First-principles data

According to r2SCAN+rVV10, ZrTi3O8 [C222] has a volume of 12 Å³ per atom.
At the HSEsol level, rhombohedral RbGeI3 [R3m, rhombohedral] shows a calculated band gap of 0.5 eV.
At the DFT-LDA level, MoSeTe [P-6m2] shows a calculated smallest direct gap of 0.709 eV.
According to GGA-PBEsol, FePd3 [Pmmm, orthorhombic] has a lowest optical phonon at the zone centre (negative if imaginary) of 97.66 cm⁻¹.
When AlN (P63mc) is measured, the volume is 10.43 Å³/atom (diffraction). According to GGA-PBE, AlN [Fm-3m] has a volume of 8 Å³ per atom.
According to GGA-PBEsol, a sheet of AgBiCl4 has an electron affinity of 4.6 eV.
At the MACE-MPA-0 (machine-learned potential) level, Sc2InAl2N5 [R-3m, rhombohedral] (+2% axial strain in the [0001] direction) shows an energy relative to the unstrained cell of 4.729 meV/atom and a uniaxial stress, positive in tension of 7.171 GPa.
At the r²SCAN level, Ga2InP3 [P3m1, trigonal] (under biaxial strain of -0.75% in the (0001) plane) shows a volume of 22 Å³ per atom.